DFT results

Formula & Space group & Case & Functional & Remark & Result & expt. \\
\hline
Y$_3$NiPd$_2$Al$_3$ & P-6 & - & r2SCAN+rVV10 & - & volume 19.2 Å³ per atom & - \\
HfTiMo$_2$C$_4$ & C2/m & - & DFT-r2SCAN & doubtful: it includes the strain energy of another functional's geometry & formation energy -0.57 eV per atom & - \\
In$_3$GaSe$_2$S$_2$ & P3m1 & Zn$_\text{Ga}$ center, under -3% of biaxial strain in the (0001) plane, 1 in 4 & PBE+D3(BJ) & - & substitution energy 0.84 eV & - \\
Sb$_2$SeTe$_2$ & R3m & 2D form, 2 layers & DFT (LDA) & doubtful & ionization potential 4.72 eV & - \\
SnGe & P4/nmm & B$_\text{Ge}$ center, 1 in 16 & DFT-r2SCAN & doubtful: it includes the strain energy of another functional's geometry & substitution energy 1.22 eV & - \\
WSeTe & Imm2 & 2D form, 2 layers & rev-vdW-DF2 & - & cleavage energy 0.36 J/m² & - \\
hexagonal palladium silicide & - & (10-10) face, 11.2 Å film & DFT-PBEsol & - & mean distance to the nearest neighbour 2.411 Å; distance between the film's outermost nuclei 9.627 Å; shortest distance between two atoms 2.352 Å & - \\
GdBi$_2$O$_4$Cl & P4/mmm & - & DFT-PBEsol & - & volume 16.6 Å³ per atom & volume 16.75 Å³/atom (diffraction) \\